TaVO₅(010) surface (space group #11), film 3.7 angstroms in thickness by DFT (PBEsol) => calculated band gap E_g 1.86 eV
AgBiS₂ (space group #166) by PBEsol+D3(BJ) => calculated band gap E_g 1.05 eV; vs expt.: AgBiS2 (alloy, Fm-3m): band gap = 0.98 eV (295 K, UV-Vis-NIR absorption)
SnSi2 (space group I-4m2), (100) surface, 8.3 Å film, hydrogen-capped by HSE06@PBE => calculated band gap E_g 1.44 eV
HfTiO4 (space group Pc), (010) surface, 4.7 Å film by DFT (PBE) => calculated band gap E_g 3.85 eV; vs expt.: HfTiO4 (orthorhombic, Pbcn): optical gap = 3.42 eV (nanostructure, nanocrystalline sputtered film, allowed indirect transition, optical transmission)
Si2GeN4 (space group P21/m) by HSE06@PBE => calculated band gap E_g 5.21 eV
zinc-blende SiGe (space group #216) by rSCAN => calculated band gap E_g 0.78 eV; vs expt.: Si0.5Ge0.5 (alloy, amorphous): optical gap = 1.43 eV (film, hydrogenated a-Si,Ge:H, about 50 at.% Ge, magnetron sputtered, Tauc plot)
CuPt-ordered InGaSb₂(11-20) surface (space group #160), film 6.7 angstroms in thickness by r2SCAN+D4 => calculated band gap E_g 0.22 eV; vs expt.: bulk Ga0.5In0.5Sb (alloy, F-43m): band gap = 0.43 eV
Cs2NaBr3 (space group P-3m1), (11-20) surface, 7.1 Å film by HSE06@PBE => calculated band gap E_g 4.74 eV
PdNiAu2 (space group P4/mmm), (110) surface, 4.1 Å film by DFT (PBE) => calculated band gap E_g 0.00 eV
Ti₂TaNbSi₂Ge₂ (space group #25) by BLYP => calculated band gap E_g 0.00 eV
palmierite-type Ba₃Nb₂O₈ (space group #166) by DFT (PBE) => calculated band gap E_g 4.57 eV
HfTe₂ (space group #164), 2D slab, 4-layer slab by LDA (VWN) => calculated band gap E_g 0.00 eV
MgSn₂O₃(010) surface (space group #11), film 4.0 angstroms in thickness by DFT (PBE) => calculated band gap E_g 2.43 eV
CdPb (space group #166) by DFT-LDA => calculated band gap E_g 0.00 eV
cinnabar-type CdTe(10-10) surface, film 17.0 angstroms in thickness by DFT (PBEsol) => calculated band gap E_g 0.66 eV; vs expt.: bulk CdTe (F-43m): band gap = 1.51 eV (single crystal, 300 K, optical absorption)
beta-MoGe₂(110) surface, film 9.4 angstroms in thickness by DFT (PBE) => calculated band gap E_g 0.00 eV; vs expt.: bulk MoGe2 (phase not stated): band gap = 0 eV (metallic, no gap)
Ti₂SiGe (space group #187) by DFT-LDA => calculated band gap E_g 0.00 eV
ilmenite-type LiNbO3 (space group R-3), (10-11) surface, 17.3 Å film by rev-vdW-DF2 => calculated band gap E_g 3.66 eV; vs expt.: LiNbO3 (R3c): optical gap = 3.95 eV (taking the gap as indirect, at an unstated temperature, by optical absorption, on a near-stoichiometric single crystal)
Al3NPAs (space group P3m1), (11-20) surface, 5.5 Å film by HSEsol => calculated band gap E_g 1.37 eV
rock-salt CsCl(001) surface (space group #225), film 6.9 angstroms in thickness by HSE06@PBE => calculated band gap E_g 5.88 eV; vs expt.: bulk CsCl (Pm-3m): band gap = 8.3 eV
2H beta-GaSe, 2D slab, 2-layer slab by HSE06@PBE => calculated band gap E_g 2.37 eV; vs expt.: GaSe (P63/mmc): optical gap = 3.3 eV (nanostructure, 1 layer, cathodoluminescence)
KNaH₂(110) surface (space group #123), film 7.7 angstroms in thickness by HSE06 hybrid DFT => calculated band gap E_g 3.72 eV
In₅As₃Sb₂(100) surface (space group #119), film 4.4 angstroms in thickness by DFT (PBEsol) => calculated band gap E_g 0.90 eV; vs expt.: InAs0.6Sb0.4 (random alloy without CuPt ordering, F-43m): band gap = 0.12 eV (film, 13 K, photoluminescence)
SnGeSe2S2, sheet by PBE+D3(BJ) => calculated band gap E_g 0.45 eV